Simulation summary

rhombohedral Ta2Al3Ti2 in R-3m by DFT-r2SCAN -> density 7.787 g/cm³, mean distance to the nearest neighbour 2.686 Å, lattice constant a 4.570 Å, lattice constant c 19.05 Å, mean distance from the Al site to its 8 nearest neighbours 2.772 Å
hexagonal Nb5Ge in P-62m by DFT-r2SCAN -> density 8.363 g/cm³, mean distance to the nearest neighbour 2.870 Å, lattice constant a 4.997 Å, lattice constant c 4.932 Å, mean distance from the Nb site to its 12 nearest neighbours 2.932 Å
hexagonal YRu3Ni2 in P6/mmm by DFT-PBEsol -> density 9.404 g/cm³, mean distance to the nearest neighbour 2.579 Å, lattice constant a 5.027 Å, lattice constant c 4.111 Å, mean distance from the Ru site to its 8 nearest neighbours 2.515 Å
orthorhombic PdNi2AuIn2 in Cmmm by DFT-r2SCAN -> density 10.14 g/cm³, mean distance to the nearest neighbour 2.618 Å, lattice constant a 5.492 Å, lattice constant b 8.896 Å, lattice constant c 4.359 Å, mean distance from the Au site to its 6 nearest neighbours 2.658 Å
trigonal HfTiAsSb in P3m1, P3m1 order with 38% unlike pairs by DFT-r2SCAN -> density 8.541 g/cm³, mean distance to the nearest neighbour 2.669 Å, lattice constant a 3.843 Å, lattice constant c 25.72 Å
rhombohedral CoCu2Ti4 in R-3m by DFT-PBEsol -> density 6.218 g/cm³, mean distance to the nearest neighbour 2.576 Å, lattice constant a 2.864 Å, lattice constant c 42.58 Å, mean distance from the Ti site to its 12 nearest neighbours 2.749 Å
TaBe2 in Fd-3m by DFT-PBEsol -> density 9.732 g/cm³, mean distance to the nearest neighbour 2.421 Å, lattice constant a 6.476 Å, mean distance from the Be site to its 6 nearest neighbours 2.290 Å; vs experiment: density 9.79 g/cm³ (powder, pycnometry), a = 6.51 Å (MgCu2 type)
trigonal TaTi2SiC4 in P3m1 by DFT-r2SCAN -> density 5.774 g/cm³, mean distance to the nearest neighbour 1.976 Å, lattice constant a 3.311 Å, lattice constant c 10.69 Å, mean distance from the Ta site to its 4 nearest neighbours 2.063 Å
rhombohedral MgMnPd2 in R-3m by DFT-PBEsol -> density 8.162 g/cm³, mean distance to the nearest neighbour 2.680 Å, lattice constant a 4.377 Å, lattice constant c 10.74 Å, mean distance from the Pd site to its 8 nearest neighbours 2.682 Å
Pd12CoSn3 in P4/mmm by DFT-PBEsol -> density 11.54 g/cm³, mean distance to the nearest neighbour 2.748 Å, lattice constant a 3.942 Å, lattice constant c 15.67 Å, mean distance from the Co site to its 12 nearest neighbours 2.718 Å
pyrite-type PbO2 in Pa-3, -0.5% biaxial strain in the (001) plane by DFT-r2SCAN -> density 10.26 g/cm³, mean distance to the nearest neighbour 2.187 Å, shortest distance from Pb to its first shell of neighbours 2.187 Å, longest distance from Pb to its first shell of neighbours 2.199 Å, strain normal to the (001) plane 0.545 %; vs experiment: unstrained PbO2 (plattnerite (tetragonal), P42/mnm): density 9.4 g/cm³
YMnTiSn2 in I-4m2 by DFT-PBEsol (remark: doubtful) -> density 6.788 g/cm³, mean distance to the nearest neighbour 2.789 Å, lattice constant a 4.099 Å, lattice constant c 12.50 Å, mean distance from the Y site to its 16 nearest neighbours 3.476 Å
monoclinic AgAuSrO2 in C2/c by DFT-r2SCAN -> density 7.978 g/cm³, mean distance to the nearest neighbour 2.128 Å, lattice constant a 8.455 Å, lattice constant b 8.205 Å, lattice constant c 6.605 Å, β of the conventional cell 129.5 °
monoclinic Mg5TaO6 in C2/m by DFT-r2SCAN (remark: doubtful: a missing or small moment may come from starting with too little spin, or none) -> density 5.596 g/cm³, mean distance to the nearest neighbour 2.063 Å, lattice constant a 5.146 Å, lattice constant b 9.480 Å, lattice constant c 5.157 Å, β of the conventional cell 110.0 °
Ca4As2HBr in R-3m, R-3m order with 20% unlike pairs by DFT-r2SCAN -> density 3.096 g/cm³, mean distance to the nearest neighbour 2.868 Å, lattice constant a 4.232 Å, lattice constant c 81.14 Å
tetragonal SrNbPS2 in P4/mmm by DFT-r2SCAN -> density 4.007 g/cm³, mean distance to the nearest neighbour 2.624 Å, lattice constant a 4.841 Å, lattice constant c 4.874 Å, mean distance from the S site to its 2 nearest neighbours 2.421 Å
hexagonal Cu2Ge in P-62m by DFT-r2SCAN -> density 7.978 g/cm³, mean distance to the nearest neighbour 2.449 Å, lattice constant a 6.102 Å, lattice constant c 3.868 Å, shortest distance from Cu to another atom 2.365 Å
TaPt5 in P-62m by DFT-r2SCAN -> density 20.56 g/cm³, mean distance to the nearest neighbour 2.793 Å, lattice constant a 4.870 Å, lattice constant c 4.547 Å, mean distance from the Ta site to its 12 nearest neighbours 2.805 Å
monoclinic Zn2MnWO6 in P2_1/c by DFT-PBEsol -> density 7.334 g/cm³, mean distance to the nearest neighbour 1.952 Å, lattice constant a 5.191 Å, lattice constant b 5.202 Å, lattice constant c 9.283 Å, β of the conventional cell 122.8 °
rhombohedral B6Sb in R-3m by DFT-PBEsol -> density 4.324 g/cm³, mean distance to the nearest neighbour 1.811 Å, lattice constant a 6.439 Å, lattice constant c 11.98 Å, mean distance from the Sb site to its 3 nearest neighbours 2.164 Å
tetragonal Fe5Tl in P4/mmm by DFT-PBEsol -> density 10.44 g/cm³, lattice constant c 8.941 Å, mean distance from the Tl site to its 14 nearest neighbours 2.877 Å
rhombohedral ScAuS2 in R-3m by DFT-r2SCAN -> density 6.589 g/cm³, mean distance to the nearest neighbour 2.649 Å, lattice constant a 3.828 Å, lattice constant c 18.24 Å, mean distance from the S site to its 6 nearest neighbours 2.684 Å
orthorhombic Ru5Al2In in Cmmm by DFT-r2SCAN -> density 9.711 g/cm³, mean distance to the nearest neighbour 2.626 Å, lattice constant a 6.140 Å, lattice constant b 8.676 Å, lattice constant c 4.328 Å, mean distance from the Ru site to its 12 nearest neighbours 2.785 Å
C4H5BrIN3 in P-1 by HSE06+D3 -> density 2.508 g/cm³, mean distance to the nearest neighbour 1.266 Å, lattice constant a 6.127 Å, lattice constant b 7.845 Å, lattice constant c 8.689 Å, mean distance from the I site to its first shell of neighbours 2.377 Å
rhombohedral Ca2MgRhO6 in R-3 by DFT-r2SCAN -> density 4.401 g/cm³, mean distance to the nearest neighbour 2.011 Å, lattice constant a 5.504 Å, lattice constant c 13.09 Å, mean distance from the Ca site to its 12 nearest neighbours 2.743 Å
cubic CrCo3S4 in P-43m, +1% biaxial strain in the (001) plane by DFT-r2SCAN -> density 4.453 g/cm³, mean distance to the nearest neighbour 2.166 Å, shortest distance from Co to its first shell of neighbours 2.191 Å, longest distance from Co to its first shell of neighbours 2.192 Å, strain normal to the (001) plane -0.559 %
Zr3Ga2 in P4/mbm by DFT-r2SCAN -> density 6.889 g/cm³, mean distance to the nearest neighbour 2.715 Å, lattice constant a 7.338 Å, lattice constant c 3.699 Å, mean distance from the Zr site to its first shell of neighbours 3.061 Å; vs experiment: a = 7.349, c = 3.692 Å (diffraction)
monoclinic MnRuBr6 in C2/m by r2SCAN+rVV10 -> density 4.854 g/cm³, mean distance to the nearest neighbour 2.499 Å, lattice constant a 6.433 Å, lattice constant b 11.22 Å, lattice constant c 6.409 Å, β of the conventional cell 110.0 °
monoclinic Ba2MnB2O6 in C2/m, spins alternating (010) planes by DFT-r2SCAN -> density 5.216 g/cm³, mean distance to the nearest neighbour 1.705 Å
orthorhombic Co2RuNiCu3 in Fmm2, I4mm order with 0% unlike pairs by DFT-PBEsol -> density 9.846 g/cm³, mean distance to the nearest neighbour 2.469 Å
CaTiN2O8 in P-3 by DFT-r2SCAN -> density 3.311 g/cm³, mean distance to the nearest neighbour 1.519 Å, lattice constant a 4.516 Å, lattice constant c 6.927 Å, mean distance from the Ti site to its 6 nearest neighbours 1.953 Å
rhombohedral CdAl2O4 in R3m by DFT-HSE06 -> density 5.195 g/cm³, mean distance to the nearest neighbour 1.919 Å, lattice constant a 5.891 Å, lattice constant c 58.80 Å, mean distance from the Al site to its first shell of neighbours 1.938 Å